Calculations on gamma-gallium selenide (+3% biaxial strain in the (0001) plane) with LDA yield a volume of 25 Å³/atom. As measured, unstrained GaSe (P63/mmc) has a volume of 24.13 Å³/atom (diffraction).
Calculations on ordered Hg0.5Zn0.5Se0.5Te0.5 [R3m, #160] (+1% uniaxial strain along [11-20]) with PBE yield a volume of 30 Å³/atom.
With PBE, we obtain for HgBiO2 [P4mm] (at 8 GPa) a volume of 16 Å³/atom.
With rigid-ion Morse (force field), we obtain for cubic BaSnO3 [Pm-3m] (-1.2% biaxial strain in the (110) plane) a volume of 14 Å³/atom. Experimentally, unstrained BaSnO3 (Pm-3m) has a volume of 13.87 Å³/atom (diffraction).